When scheelite lutetium orthovanadate is calculated with r2SCAN, the shear modulus G is 67 GPa and the Young's modulus E is 177 GPa.
When a (010)-oriented surface of orthorhombic ScTi₄N₅ in Immm is calculated with r2SCAN (remark: on (010), O next to Sc, H to N and Sc), the E_a(H₂O* dissociation, r2SCAN) is 0.18 eV and the r2SCAN transition-state energy for H₂O dissociation is -0.449 eV.
We ran band alignment in G0W0 (on r2SCAN's bands) on the (001) surface of NaAl(SO4)2 in C2/m and found that its ionisation energy of the most stable surface (G₀W₀) is 8.38 eV and its depth of the G0W0 quasiparticle conduction band edge below the vacuum level is -1.50 eV.
When orthorhombic SrAg₂SiS₄ in I222 is calculated with DD-RSH-CAM with spin-orbit coupling, the computed band gap E_g is 2.26 eV. As measured, SrAg2SiS4 (tetragonal, I-42m) has a band gap of 2.08 eV.
When a (211)-oriented surface of tetragonal YCu₄Ge₂ in P4₂/mnm is calculated with r2SCAN (remark: on (211), O next to Cu and Y, H to Ge and Y), the adsorption energy ΔE_ads of H₂O dissociated into neighboring fragments, calculated with r2SCAN is -1.21 eV.
We ran r2SCAN on BaAu3Si2 in C2/m and found that its mean E_vac for a set of vacancies is 0.87 eV.
We ran r2SCAN on Ba7W4O19 in C2/m and found that its bulk modulus K is 94 GPa.
We ran r2SCANh on Ga15AlAs12P4 in R3m and found that its computed band gap E_g is 1.90 eV.
We ran r2SCAN on monoclinic HfTi₅N₅ in Cm and found that its enthalpy of formation is -1.83 eV atom⁻¹.
When monoclinic Nb₂Te₂S in P2₁/m is calculated with r2SCAN+rVV10, the bulk modulus K is 71 GPa.
When a (131)-oriented surface of orthorhombic PrNiGe₂ in Cmcm (spin-unpolarized) is calculated with r2SCAN, the WF is 3.86 eV.
We ran r2SCAN on hexagonal Hf₃SiC₂ in P6₃/mmc and found that its volumetric mass density is 11.21 g cm⁻³, its decomposition energy (negative if stable) is 58 meV/atom, its crystal binding energy relative to isolated atoms is 7.49 eV atom⁻¹ and its total DOS at the Fermi energy is 0.27 per eV per atom.
When KPt2S3 in R-3m is calculated with HSE06, the computed band gap E_g is 2.08 eV.
When ScTi9N9 in P-1 is calculated with r2SCAN, the r²SCAN ΔE_ads(F) is -1.876 eV.
We ran r2SCAN on tetragonal MnPt₅Si in P4/mmm and found that its enthalpy of formation is -0.63 eV atom⁻¹.
When the (101) surface of BaCdAsF in P4/nmm is calculated with r2SCAN+rVV10, the surface energy is 0.77 J/m^2.
We ran HSE06 on X2-scandium oxyorthosilicate in C2/c and found that its computed band gap E_g is 6.43 eV.
When cubic Zr₃Ta₃N in Fd3̄m is calculated with LDA, the bulk modulus K is 174 GPa.
When orthorhombic Mg₂CdSeS₂ in Cmc2₁ is calculated with r2SCAN+rVV10, harmonic, the r2SCAN frequency of the lowest optical mode at Γ (negative values denote imaginary frequencies) is 51 cm^-1, the largest vibrational wavenumber at the Brillouin-zone centre (r2SCAN, LO shift omitted) is 351 cm^-1, the min. cell-doubling phonon freq. (r2SCAN, imaginary as negative) is 40 cm^-1, the r²SCAN minimum phonon frequency (negative if imaginary, otherwise set to 0) is 0 cm^-1, the highest r2SCAN phonon frequency is 402 cm^-1 and the average phonon frequency (r2SCAN) is 207 cm^-1.
When tetragonal Ti₂NbBi in P4₂/mmc is calculated with PBEsol, the net magnetization is 0.00 μB per atom.
When a neutral vacant selenium site in kesterite-type CZTSe (selenium-rich environment) is calculated with r2SCAN, the energy of formation is 1.99 eV.
We ran r2SCAN on yuanjiangite (AuSn) and found that its ΔE for the lowest-energy site swap of two unlike atoms is 1.08 eV.
When orthorhombic HoRhO₃ is calculated with r2SCAN, the enthalpy of formation is -2.49 eV atom⁻¹.
We ran r2SCAN+U+rVV10 on a (011)-oriented surface of post-perovskite ferric oxide and found that its IP is 6.81 eV. Experimentally, Fe2O3 (hematite (alpha, corundum type), R-3c) has an ionisation energy of 6.6 eV (film, photoelectron spectroscopy).
When the (110) surface of Ti4TaIr3 in Im-3m (slab: large) is calculated with RPBE, the H adsorption energy (RPBE) is -0.978 eV.
When orthorhombic Cd₃MnTe₄ in Pmm2 is calculated with HSE06, the computed band gap E_g is 2.01 eV.
When MnV2O5 in Cmcm is calculated with r2SCAN+U, the enthalpy of formation is -2.38 eV atom⁻¹.
We ran r2SCAN on BaLaAuS3 in Cmcm and found that its average volume per atom is 26.1 Å³/atom.
We ran r2SCAN+rVV10 on orthorhombic LiSc₂O₃ in Cmmm and found that its shear modulus G is 122 GPa and its Young's modulus E is 298 GPa.
We ran r2SCAN on a (0001)-oriented surface of rhombohedral CN in R3̄m and found that its surface energy is 0.06 J/m^2.
When tetragonal HfTi₂As in P4₂/n is calculated with PBEsol, the net magnetization is 0.00 μB per atom.
When a neutral vacant carbon site in orthorhombic TbCoC₂ in Amm2 (carbon-rich environment) is calculated with r2SCAN, the energy of formation is 1.66 eV.